Ge<sub>3</sub>Si<sub>2</sub>C in No. 156
functional: DFT-HSE06
bulk modulus: 98 GPa

Ge<sub>2</sub>LaNbO<sub>6</sub> in No. 146
functional: DFT-HSE06
remark: doubtful
hole mass (harmonic mean over directions): 1.835 m_e

zirconium vanadium oxide ZrV<sub>2</sub>O<sub>4</sub> in No. 74
functional: DFT-HSE06
formation energy: -2.9 eV per atom

yellow mercuric iodide in No. 36, pressure: 1 GPa
functional: PBEsol+D3(BJ)
remark: doubtful
volume: 32 Å³ per atom
expt.: HgI2 (Cmc21) at ambient pressure: volume 40.75 Å³/atom (diffraction)